Computed values

Formula & Space group & Theory & Average volume per atom [Å3/atom] & observed \\
\hline
AgGa$_{4}$As$_{3}$Se$_{2}$ & I$\bar{4}$m2, No. 119 & r²SCAN+rVV10 & 23.3 & - \\
BaReO$_{3}$ & P6$_{3}$/mmc, No. 194 & DFT (r2SCAN) & 13.6 & - \\
Co$_{2}$AlC & P4/mmm, No. 123 & DFT (r2SCAN) & 10.2 & - \\
Li2Ta5Ru3Ir3Al2Sn3 & C2 & DFT (r2SCAN) & 16.5 & - \\
LaNb$_{3}$W$_{3}$MoS$_{14}$ & P$\bar{6}$, No. 174 & r²SCAN+rVV10 & 20.7 & - \\
LaLuSi$_{2}$Se$_{6}$ & R3, No. 146 & DFT (r2SCAN) & 29.0 & - \\
Mn$_{2}$ScSbO$_{6}$ & C2/c, No. 15 & r²SCAN+U & 12.4 & - \\
NbPt$_{2}$ & Immm, No. 71 & DFT (r2SCAN) & 15.8 & volume = 15.60 Å³/atom (diffraction) \\
Sc5Mg2Hf2Ga4B16 & P-6m2 & DFT (r2SCAN) & 11.4 & - \\
thallium tetrachlorozincate & Pnma, No. 62 & r²SCAN+rVV10 & 28.0 & - \\
Bi$_{2}$SeS$_{2}$ & R$\bar{3}$m, No. 166 & HSE06+D3 & 25.8 & - \\
La2O3 & P-4m2 & DFT (r2SCAN) & 18.7 & La2O3 (Ia-3): volume = 18.62 Å³/atom (diffraction) \\
Li$_{4}$CaMo$_{3}$O$_{12}$ & I$\bar{4}$2d, No. 122 & DFT (r2SCAN) & 11.8 & - \\
Rb2Ba5F12 & R-3m & r²SCAN+rVV10 & 20.7 & - \\
Ca$_{3}$NiMnO$_{6}$ & R$\bar{3}$c, No. 167 & r²SCAN+U & 11.5 & - \\
CsLiB2C14 & Pmmm & DFT (r2SCAN) & 12.1 & - \\